{"formula": "trigonal HfSi₅C₃Ge₃", "sg": "P3m1", "xc": "PET-OMat-S (machine-learned potential)", "volume [Å³/atom]": 15.3}
{"formula": "CsCl-type ScAl", "xc": "r2SCAN meta-GGA", "volume [Å³/atom]": 19.2}
{"formula": "HfZr2N3", "sg": "P21/m", "xc": "PET-MAD-S 1.6 (machine-learned potential)", "transverse speed of sound in a polycrystal [km/s]": 3.749, "elastic Debye temperature [K]": 541.0}
{"formula": "tetragonal LaRhPb₃", "sg": "I4mm", "xc": "WC", "density of states within about 0.2 eV of the Fermi level [states/eV per atom]": 0.385}
{"formula": "trigonal TlAlPAs", "sg": "P3m1", "case": "at the lattice parameters of InAlPAs", "xc": "DFT (PBEsol)", "mean distance to the nearest neighbour [Å]": 2.463, "mean distance from the Tl site to its 4 nearest neighbours [Å]": 2.581}
{"formula": "CoPS₄", "case": "2D sheet", "xc": "DFT (PBE)", "ionization energy [eV]": 5.69}
{"formula": "monoclinic Ta₅Pt₃Si₈", "sg": "Pm", "case": "(001)-plane biaxial strain: +1.5%", "xc": "PET-OMAD-S (machine-learned potential)", "energy relative to the unstrained cell [meV/atom]": 3.973, "mean in-plane stress, positive in tension [GPa]": 2.759}
{"formula": "monoclinic Ti₃MoSi₂C₆", "sg": "C2", "case": "(001)-plane biaxial strain: -1%", "xc": "SevenNet-0 (machine-learned potential)", "energy relative to the unstrained cell [meV/atom]": 1.249, "mean in-plane stress, positive in tension [GPa]": -1.654}
{"formula": "Zr3Sn3N8", "sg": "R3", "xc": "PET-OMAD-S (machine-learned potential)", "lowest optical phonon at the zone centre (negative if imaginary) [cm⁻¹]": 63.00}
{"formula": "orthorhombic ZnSiN2", "sg": "Pna21", "case": "-3% uniaxial strain along [010]", "xc": "vdW-DF-cx", "calculated smallest direct gap [eV]": 3.881}
{"formula": "hexagonal HfWN₂", "sg": "P-6m2", "xc": "DFT (PBEsol)", "density [g/cm³]": 15.00, "mean distance to the nearest neighbour [Å]": 2.190, "lattice constant a [Å]": 2.920, "lattice constant c [Å]": 5.852, "mean distance from the Hf site to its 6 nearest neighbours [Å]": 2.323}
{"formula": "ScInN2", "sg": "P4/mmm", "case": "+1% uniaxial strain along [001], other dimensions held", "xc": "HSEsol", "calculated band gap [eV]": 1.71}
{"formula": "monoclinic Ti₂CuAl₃", "sg": "Cm", "case": "(010)-plane biaxial strain: +1.5%", "xc": "EAM (force field)", "energy relative to the unstrained cell [meV/atom]": 1.807, "mean in-plane stress, positive in tension [GPa]": 1.106}
{"formula": "orthorhombic Sc₂Se₃", "sg": "Pnma", "case": "(100)-plane biaxial strain: +1%", "xc": "revTPSS", "hole mass (harmonic mean over directions) [m_e]": 0.506}
{"formula": "Sr2HfTiO6", "sg": "I4/m", "case": "+2.4% biaxial strain in the (110) plane", "xc": "DFT-LDA", "energy relative to the unstrained cell [meV/atom]": 17.84, "mean in-plane stress, positive in tension [GPa]": 9.243}
{"formula": "monoclinic HgCr₄O₇", "sg": "C2/c", "xc": "PBE+U", "energy of formation [eV/atom]": -1.71}
{"formula": "orthorhombic Ga₃AlAs₄", "sg": "Amm2", "case": "-4.5% uniaxial strain parallel to [001]", "xc": "HSE06@PBE", "calculated smallest direct gap [eV]": 0.986, "experiment": "Ga0.75Al0.25As (alloy, F-43m): band gap 1.81 eV (film, 300 K, direct, reflectivity)"}
{"formula": "B2 NiAl", "sg": "Pm-3m", "xc": "DFT (PBE)", "density [g/cm³]": 5.868, "mean distance to the nearest neighbour [Å]": 2.507, "lattice constant a [Å]": 2.894, "mean distance from the Ni site to its 8 nearest neighbours [Å]": 2.507, "experiment": "density 5.9 g/cm³ (B2), a = 2.887 Å (B2 (CsCl type), stoichiometric)"}
{"formula": "MnHfO2Br2", "sg": "Cmm2", "xc": "r²SCAN+rVV10", "largest spin moment on one atom [μB]": 4.480}
{"formula": "rhombohedral Sn₅S₂Se₃", "sg": "R-3m", "case": "-1% uniaxial strain parallel to [100]", "xc": "DFT (PBE)", "lattice constant a [Å]": 4.197, "lattice constant c [Å]": 51.86, "density [g/cm³]": 5.598, "mean distance to the nearest neighbour [Å]": 2.960, "shortest distance from Se to its first shell of neighbours [Å]": 3.012, "longest distance from Se to its first shell of neighbours [Å]": 3.019}
{"formula": "GeSi2N4", "sg": "Pm", "xc": "DFT (PBE)", "mean electron mass [m_e]": 0.41}
{"formula": "SnZn3S2Se2", "case": "sheet", "xc": "DFT (PBE)", "remark": "doubtful", "ionization energy [eV]": 4.89}
{"formula": "NaCl-type LiH", "xc": "DFT (PBEsol)", "Poisson's ratio (Hill average)": 0.068, "longitudinal speed of sound in a polycrystal [km/s]": 10.82, "transverse speed of sound in a polycrystal [km/s]": 7.367, "elastic Debye temperature [K]": 1204, "experiment": "Poisson's ratio 0.106 (isotropic average of measured elastic constants), longitudinal speed of sound 10.05 km/s (polycrystal, 298 K, 7Li isotope, ultrasound), transverse speed of sound 6.83 km/s (polycrystal, 298 K, 7Li isotope, Voigt average of single-crystal constants, ultrasound), Debye temperature 1190 K (calorimetric, 7Li isotope, low-temperature value)"}
{"formula": "monoclinic LuAlTa₂O₈", "sg": "P2", "xc": "SevenNet-l3i5 (machine-learned potential)", "volume [Å³/atom]": 11.5}